Simulation summary

Calculations on TaWC2 (Imm2) with MACE-MPA-0 (machine-learned potential) yield an average volume per atom of 10.9 Å³/atom.
With PET-MAD-S 1.6 (machine-learned potential), we obtain for Cd2Pb2Se3Te (P3m1) an average volume per atom of 35.5 Å³/atom.
Calculations on AlIn2GaP3Sb (Pm) (+0.8% biaxial strain in the (001) plane) with DFT (PBEsol) yield an average volume per atom of 25.1 Å³/atom.
Calculations on MnNi2 (Cm) with DFT (PBEsol) yield an average volume per atom of 10.8 Å³/atom.
With DFT (PBEsol), we obtain for Rh2Co3 (Fmmm) (at 5 GPa) an average volume per atom of 11.9 Å³/atom.
Calculations on NaCuCdS2 (P3m1) (at 3 GPa) with DFT (r2SCAN) yield an average volume per atom of 19.0 Å³/atom.
With optB88-vdW, we obtain for PtPdSi2 (P2_1/m) (-1% biaxial strain in the (100) plane) an average volume per atom of 15.4 Å³/atom.
With r2SCAN+rVV10, we obtain for Mo2VSe2Te4 (P3m1) (+2% biaxial strain in the (0001) plane) an average volume per atom of 25.2 Å³/atom.
Calculations on SrPdIn (P-62m) with DFT (PBEsol) yield an average volume per atom of 24.0 Å³/atom.
With DFT (PBEsol), we obtain for ordered Hf0.75Ti0.25P (P-3m1) an average volume per atom of 16.9 Å³/atom.
Calculations on TaMoCo6 (P-6m2) with MACE-MPA-0 (machine-learned potential) yield an average volume per atom of 11.9 Å³/atom.
Calculations on Mg3HgZnS5 (R3m) (+1% biaxial strain in the (11-20) plane) with SevenNet-l3i5 (machine-learned potential) yield an average volume per atom of 23.5 Å³/atom.
Calculations on La2RuScSe6 (Fm-3m) (at 1 GPa) with DFT (PBEsol) yield an average volume per atom of 23.6 Å³/atom.
Calculations on BaSrCa4P2Bi2 (I4mm) with PET-OMAD-S+D3(BJ) (machine-learned potential) yield an average volume per atom of 33.5 Å³/atom.
With DFT (PBEsol), we obtain for Cs4Ca4AsPSb2 (Ama2) an average volume per atom of 38.4 Å³/atom.
Calculations on Bi2O2Se (I4/mmm) (-1.5% uniaxial strain along [100]) with DFT (PBEsol) yield an average volume per atom of 18.1 Å³/atom. In the lab, unstrained Bi2O2Se (I4/mmm) shows a volume of 18.49 Å³/atom (diffraction).